First-principles data

[r2SCAN meta-GGA] trigonal ScBiO3 (P3m1, trigonal): theoretical direct band gap = 1.800 eV
[r2SCAN meta-GGA] α-MgCl2 (R-3m, rhombohedral): theoretical direct band gap = 6.440 eV; vs observed: band gap = 9.2 eV
[GW (G₀W₀@PBE)] tetragonal InRbS2 (I-42d, tetragonal), pressure: 4.5 GPa: theoretical direct band gap = 3.108 eV
[PBE0] cubic perovskite PbCsBr3: theoretical direct band gap = 2.994 eV
[DFT (PBE)] SnGeBi4Te8, two-dimensional crystal, uniaxial Δa/a_0 = +1%, with a the shortest lattice vector: theoretical direct band gap = 0.911 eV
[HSE06 hybrid DFT] spinel MgY2Se4: theoretical direct band gap = 2.214 eV
[HSE06@PBE] α-Zn3P2 (P42/nmc): theoretical direct band gap = 1.016 eV; vs observed: band gap = 1.5 eV (300 K, direct)
[GW (G₀W₀@PBE)] tetragonal NaBr2F (P4/mmm, tetragonal): theoretical direct band gap = 2.832 eV
[GLLB-SC] AlN (F-43m), +2.25% biaxial strain in the (111) plane, other dimensions held: theoretical direct band gap = 5.807 eV; vs observed: AlN (F-43m): smallest direct gap = 5.93 eV (film, spectroscopic ellipsometry)
[HSE06@PBE] tetragonal Sn2RbCsBr6 (P4/mmm, tetragonal), +3% equibiaxial strain in (100), other strain components zero: theoretical direct band gap = 1.215 eV
[r2SCAN meta-GGA] monoclinic In2ScYN4 (Pm, monoclinic), +3% (001) biaxial strain: theoretical direct band gap = 1.478 eV
[B3LYP] KSbO3 (R-3): theoretical direct band gap = 5.057 eV
[PBE+D3] orthorhombic Ge3Si3N8 (Imm2, orthorhombic), +1.5% (001) biaxial strain: theoretical direct band gap = 2.188 eV
[DFT (PBE)] orthorhombic GeZrSi2O8 (Amm2, orthorhombic), pressure: 1.5 GPa: theoretical direct band gap = 3.504 eV
[DFT (PBE)] HfSnS4 (P-3m1), -1% uniaxial strain along [11-20]: theoretical direct band gap = 1.632 eV
[GW (G₀W₀@PBE)] trigonal AlRhLi2O4 (P-3m1, trigonal): theoretical direct band gap = 2.480 eV
[r2SCAN meta-GGA] Sn2Ge3SiN8 (Cm): theoretical direct band gap = 1.612 eV
[DFT (PBEsol)] monoclinic ZnCdMg2O4 (Pm, monoclinic), -2% (001) biaxial strain: theoretical direct band gap = 1.169 eV
[HSE06 hybrid DFT] trigonal AuLi2Cl3 (P-3m1, trigonal): theoretical direct band gap = 3.398 eV
[HSE06 hybrid DFT] Na2PdC2 (P-3m1): theoretical direct band gap = 1.611 eV; vs observed: smallest direct gap = 2.09 eV (powder, diffuse reflectance)
[DFT (PBE)] tetragonal TiPbSr2O6 (P4mm, tetragonal): theoretical direct band gap = 1.555 eV
[PBE0] trigonal AlIn5N6 (P31m, trigonal): theoretical direct band gap = 1.975 eV
[HSEsol] AlBN2 (P-6m2): theoretical direct band gap = 3.641 eV
[DFT (PBEsol)] monoclinic AlGa4InN6 (Cm, monoclinic), -1% (010) biaxial strain: theoretical direct band gap = 1.687 eV